{"formula": "BaSrAg2P2", "sg": "P-3m1", "case": "-1.2% biaxial strain in the (0001) plane", "xc": "GGA-PBEsol", "remark": "without LO-TO splitting", "highest zone-center phonon [cm-1]": 256}
{"formula": "Al₂Ga₂PN₃", "sg": "P3m1", "xc": "GGA-PBEsol", "formation energy [eV/atom]": -0.60}
{"formula": "PdKRb₂Cl₆", "sg": "I4/m", "xc": "GGA-PBEsol", "density of states within about 0.4 eV of the Fermi level [states/eV per atom]": 0.313, "shear modulus (Hill average) [GPa]": 5.93, "Young's modulus (Hill average) [GPa]": 16.23, "elastic constant C11 [GPa]": 28.89, "elastic constant C12 [GPa]": 17.87, "elastic constant C13 [GPa]": 12.34}
{"formula": "AlB₂PAs₂", "sg": "Imm2", "case": "uniaxial strain ε = +1.2% along [010]", "xc": "HSEsol", "theoretical band gap [eV]": 1.29}
{"formula": "SrBa₂SO₆", "sg": "Fm3̄m", "case": "under an applied pressure of 3 GPa", "xc": "r²SCAN", "lattice constant a [Å]": 8.122, "density [g/cm³]": 6.078, "mean distance to the nearest neighbour [Å]": 1.997, "shortest distance from Sr to its first shell of neighbours [Å]": 2.373, "longest distance from Sr to its first shell of neighbours [Å]": 2.373, "change in volume [%]": -2.225}
{"formula": "CoCa₃C₄", "sg": "C2/m", "case": "biaxially strained by -1% in the (100) plane", "xc": "r²SCAN", "remark": "without LO-TO splitting", "highest zone-center phonon [cm-1]": 1649}
{"formula": "iron(II) oxide (FeO)", "sg": "Cmc2₁", "case": "in the MnO lattice", "xc": "GGA-PBEsol", "mean distance to the nearest neighbour [Å]": 1.959, "mean distance from the Fe site to its 4 nearest neighbours [Å]": 1.988}
{"formula": "CaSrRa₂Br₈", "sg": "C2/m", "xc": "GGA-PBEsol", "volume [Å³/atom]": 34.9}
{"formula": "ordered Cd₀.₅Hg₀.₅O", "sg": "Pmmn", "xc": "r2SCAN+D3(BJ)", "remark": "doubtful: the cell and its end members may not have kept one structure", "energy of mixing from HgO and CdO in the Pnma structure [meV/atom]": 78.51}
{"formula": "LaHF2", "sg": "R3m", "xc": "M08-SO", "theoretical band gap [eV]": 8.62}
{"formula": "Cd₂ZnBe₃S₄Se₂", "sg": "P1", "xc": "HSE06", "longitudinal speed of sound in a polycrystal [km/s]": 5.324, "transverse speed of sound in a polycrystal [km/s]": 2.893, "elastic Debye temperature [K]": 358.7}
{"formula": "ordered Cd₀.₇₅Zn₀.₂₅Te", "sg": "Amm2", "case": "uniaxial strain ε = -1.5% along [100]", "xc": "PET-OMat-S+D3(BJ) (machine-learned potential)", "energy relative to the unstrained cell [meV/atom]": 0.855, "uniaxial stress, positive in tension [GPa]": -0.575}
{"formula": "TiPt2S2Se4", "sg": "C2/m", "xc": "HSE06+D3(BJ)", "remark": "without LO-TO splitting", "highest zone-center phonon [cm-1]": 342}
{"formula": "RuV", "sg": "P4/mmm", "xc": "HSE06", "density of states within about 0.2 eV of the Fermi level [states/eV per atom]": 1.123, "mean Fermi velocity [10⁵ m/s]": 4.142}
{"formula": "WTa₂HfC₄", "sg": "Pmm2", "xc": "GGA-PBEsol", "density of states within about 0.2 eV of the Fermi level [states/eV per atom]": 0.301, "shear modulus (Hill average) [GPa]": 218.7, "Young's modulus (Hill average) [GPa]": 537.3, "Poisson's ratio (Hill average)": 0.228, "longitudinal speed of sound in a polycrystal [km/s]": 6.531, "transverse speed of sound in a polycrystal [km/s]": 3.875}
{"formula": "CaSrBa₂S₄", "sg": "Cmmm", "xc": "RS-DDH", "theoretical smallest direct gap [eV]": 3.773}
{"formula": "MgZnGe2O6", "sg": "R3", "xc": "GGA-PBEsol", "density [g/cm³]": 5.570, "mean distance to the nearest neighbour [Å]": 1.903, "lattice constant a [Å]": 4.971, "lattice constant c [Å]": 13.83, "mean distance from Mg to its 6 nearest neighbours [Å]": 2.098, "mean distance from Zn to its 6 nearest neighbours [Å]": 2.153}
{"formula": "MgCa₂BaO", "sg": "P4/mmm", "xc": "WC", "volume [Å³/atom]": 26.5}
{"formula": "beta-yttrium disilicate", "sg": "C2/m", "xc": "r²SCAN", "shortest distance from Y to its first shell of neighbours [Å]": 2.247, "longest distance from Y to its first shell of neighbours [Å]": 2.316}
{"formula": "AlCuNiMo", "sg": "F4̄3m", "case": "in the TiNiCuAl lattice", "xc": "r²SCAN", "mean distance to the nearest neighbour [Å]": 2.560, "mean distance from the Mo site to its 8 nearest neighbours [Å]": 2.560}
{"formula": "Al₃NiZnIrZr₃", "sg": "P6̄", "xc": "HSE06", "theoretical band gap [eV]": 0.00}
{"formula": "ordered InP₀.₇₅Sb₀.₂₅", "sg": "P4̄3m", "xc": "GGA-PBEsol", "bulk modulus [GPa]": 58}
{"formula": "HfCu5Al", "sg": "P4/mmm", "xc": "LDA", "formation energy [eV/atom]": 0.09}
{"formula": "TiGaSi", "sg": "Cmcm", "case": "+2.4% biaxial strain in the (001) plane", "xc": "SevenNet-0 (machine-learned potential)", "remark": "without LO-TO splitting", "highest zone-center phonon [cm-1]": 332}
{"formula": "Ca3Tl3SeS2Cl3", "sg": "Cm", "case": "-1% uniaxial strain along [100]", "xc": "HSE06", "theoretical band gap [eV]": 3.22}
{"formula": "AlKSe₂O₈", "sg": "C2/m", "xc": "r²SCAN", "formation energy [eV/atom]": -1.50}
{"formula": "Sr3Zn2P4", "sg": "C2/m", "xc": "r²SCAN", "volume [Å³/atom]": 22.9}
{"formula": "NbTiHfSe₆", "sg": "R3", "xc": "OFR2", "theoretical band gap [eV]": 0.00}
{"formula": "AlCu₈", "sg": "I4/mmm", "xc": "GGA-PBEsol", "volume [Å³/atom]": 11.6}
{"formula": "SnIn₂CaO₆", "sg": "R3", "xc": "r2SCAN+D3(BJ)", "mean electronic relative permittivity": 4.054, "long-wavelength refractive index (mean over directions)": 2.013, "birefringence (extraordinary less ordinary index)": -0.047}
{"formula": "AlGa₃NP₃", "sg": "Pmm2", "xc": "r²SCAN", "hole mass (harmonic mean over directions) [m_e]": 0.294}
{"formula": "Al₂SiO₅", "sg": "Cmcm", "xc": "DSH", "theoretical band gap [eV]": 9.67, "measured": "Al2SiO5 (Pnma): band gap 9.1 eV (single crystal, XPS valence edge plus core-level electron energy loss onset)"}